First-principles data

cubic CTa, +1.5% [111] uniaxial strain by HSE06 -> lowest optical phonon at the zone centre (negative if imaginary) 553.5 cm⁻¹
LaGaIn2O6 (R-3) by HSE06 -> elastic constant C33 211.0 GPa, elastic constant C44 45.81 GPa, Poisson's ratio (Hill average) 0.304, longitudinal speed of sound in a polycrystal 5.892 km/s, transverse speed of sound in a polycrystal 3.129 km/s, elastic Debye temperature 429.0 K
trigonal BeHSbSr (P3m1) by r2SCAN+rVV10 -> volume 19.0 Å³/atom
tetragonal ordered Hg0.5Zn0.5Se (I-42d) by PBEsol -> density 6.948 g/cm³, mean distance to the nearest neighbour 2.496 Å, lattice constant a 5.898 Å, lattice constant c 11.65 Å, mean distance from the Hg site to its 4 nearest neighbours 2.651 Å
hexagonal Au2Pd3Sr (P6/mmm) by HISS -> calculated band gap 0.00 eV
MgCd2ZnSe4 (P3m1) by PET-MAD-S 1.6 (machine-learned potential) -> bulk modulus 50 GPa
hexagonal AlCuTa (P-62m) by PBEsol -> calculated band gap 0.00 eV
VCo (Pm-3m) by MS-B86bl -> density of states within about 0.2 eV of the Fermi level 0.586 states/eV per atom, mean Fermi velocity 3.038 10⁵ m/s, spin polarisation near the Fermi level 62.52 %, largest spin moment on one atom 1.413 μB
BSi2Bi (I-42d) by PET-OMAD-S (machine-learned potential) -> bulk modulus 87 GPa
orthorhombic O4PtRu (Cmmm), (001)-plane biaxial strain: -2.4% by r2SCAN+SOC -> volume 10.3 Å³/atom
trigonal AlLiSe2 (P-3m1) by PET-OMAD-S (machine-learned potential) -> elastic constant C44 23.51 GPa, Poisson's ratio (Hill average) 0.251, longitudinal speed of sound in a polycrystal 4.752 km/s, transverse speed of sound in a polycrystal 2.740 km/s, elastic Debye temperature 343.6 K
hexagonal CMgN2 (P63/mmc), -2.4% [1-100] uniaxial strain by HSE06 -> calculated band gap 4.87 eV
rhombohedral S2Se4Zr3 (R3), uniaxial ε_[0001] = +2%, ε_⊥ = 0 by rVV10 -> energy relative to the unstrained cell 1.204 meV/atom, uniaxial stress, positive in tension 0.727 GPa
trigonal Au2Cd2MgY (P-3m1), (0001)-plane biaxial strain: +0.5% by r²SCAN (remark: without LO-TO splitting) -> highest zone-center phonon frequency 230 cm-1
tetragonal O6PbTa2 (P4/mmm), +0.75% [001] uniaxial strain by HSE06 -> calculated smallest direct gap 3.797 eV
orthorhombic Al2PtRh (Cmmm), same cell size and shape as RhNiAl2 by optPBE-vdW (remark: without LO-TO splitting) -> highest zone-center phonon frequency 354 cm-1
monoclinic Cd2Cs2Po2S (C2/m), uniaxial ε_[001] = +3%, ε_⊥ = 0 by PBEsol (remark: without LO-TO splitting) -> highest zone-center phonon frequency 307 cm-1
HfSc2Au (P4/mmm) by r²SCAN -> density of states within about 0.2 eV of the Fermi level 0.907 states/eV per atom, mean Fermi velocity 3.100 10⁵ m/s
monoclinic Ba2Br3ClH2 (Pm) by PET-OMat-S (machine-learned potential) -> formation energy -1.84 eV/atom
tetragonal Nb2NiTi (P4mm) by HSE06 (remark: doubtful: it includes the strain energy of another functional's geometry) -> formation energy -0.06 eV/atom
orthorhombic PtSi3Ti4 (Cmmm) by HSE06 -> density of states within about 0.2 eV of the Fermi level 0.406 states/eV per atom
hexagonal Ag2CdPt (P-6m2) by PBEsol (remark: doubtful) -> resistivity from phonons at 300 K (in the basal plane) 4.724 μΩ cm, electron-phonon coupling constant λ 0.235
MgCu2SnSe4 (I-4), +3% shear strain between [110] and [001] by SevenNet-0 (machine-learned potential) -> energy relative to the unstrained cell 1.322 meV/atom, shear stress 0.580 GPa
tetragonal AsLaRh (I41md), (001)-plane biaxial strain: -1.5% by r²SCAN -> lattice constant a 4.144 Å, lattice constant c 15.21 Å, density 8.056 g/cm³, mean distance to the nearest neighbour 2.698 Å, shortest distance from Rh to its first shell of neighbours 2.460 Å, longest distance from Rh to its first shell of neighbours 2.475 Å; vs experiment: unstrained AsLaRh (I41md): a = 4.187, c = 14.95 Å (diffraction)